compound  space group  case  method  remark  result  experiment
2H-WTe₂  -  -  PBE+rVV10L  -  calculated band gap 0.80 eV  WTe2 (6-layer polytype, Pmn21): band gap = 0.03 eV (film, doped, 2 layers, 10 K, ARPES)
Pb₂SSe  #156  (11-20) face, 10.4 Å slab  optB88-vdW  doubtful: it includes the strain energy of another functional's geometry  specific surface energy 0.60 J/m2  -
cubic perovskite CsMgF₃  -  -  LDA  -  calculated band gap 6.72 eV  -
Sn2GeSiO8  P2/m  -  PBEsol  -  directionally averaged hole effective mass (harmonic mean) 1.361 m_0  -
BaTl₂  #194  (10-10) face, 9.1 Å slab  LDA  -  density of states N(E) averaged over approximately E_F ± 0.2 eV 1.063 states/eV per atom  -
HfZrGe2S8  P422  -  PBEsol  -  density of states N(E) averaged over approximately E_F ± 0.4 eV 0.092 states/eV per atom  -
AlNbO₄  #4  -  HSE06  -  calculated direct band gap 4.211 eV  -
θ-Al₂Cu  -  (101) face, 3.8 Å slab  PET-MAD-S 1.6 (machine-learned potential)  -  specific surface energy 1.25 J/m2  -
Ca₆SiCO₂  #225  -  PBEsol  doubtful  shear modulus (VRH average) 55.44 GPa; Young's modulus (Voigt–Reuss–Hill average) 131.3 GPa; VRH Poisson's ratio 0.184; polycrystalline longitudinal elastic wave velocity v_l 7.284 km/s; shear sound speed (polycrystalline) 4.530 km/s; Θ_D (elastic) 555.0 K  -
Al₃InPAs₃  #6  point defect In_Al⁰ (next to 4 As), vs. pure elements, 32 atoms/cell  SevenNet-0 (machine-learned potential)  -  formation energy 0.72 eV  -
HgBa2CuO4  P4/mmm  La substituting for Ba, 1 in 8  PBEsol  -  cell parameter a 3.874 Å; unit cell dimension c 9.421 Å; mean distance between the dopant and its 8 nearest neighbours 2.577 Å; change in cell volume per atom -1.101 %  -
Ti₂TaNbRu₈Al₄  #139  -  PBEsol  doubtful  density of states N(E) averaged over approximately E_F ± 0.4 eV 0.466 states/eV per atom  -
CdSnSb₂  #160  (11-20) face, 9.3 Å slab  r²SCAN  -  electron affinity χ 4.52 eV  -
β-Sn₃N₄  -  (0001) face, 8.6 Å slab  r²SCAN  -  ionization energy 5.95 eV  Sn3N4 (Fd-3m): ionisation energy = 5.9 eV (film)
CoPtAl2  P4/mmm  (110) surface, 8.5 Å film  PBE  -  net spin moment 0.02 μB/atom  -
delafossite PdCoO2  R-3m  Fe substituting for Co, 25% Fe  LDA  -  cell parameter a 2.790 Å; unit cell dimension c 17.53 Å; mean distance between the dopant and its 6 nearest neighbours 1.875 Å; change in cell volume per atom 0.421 %  -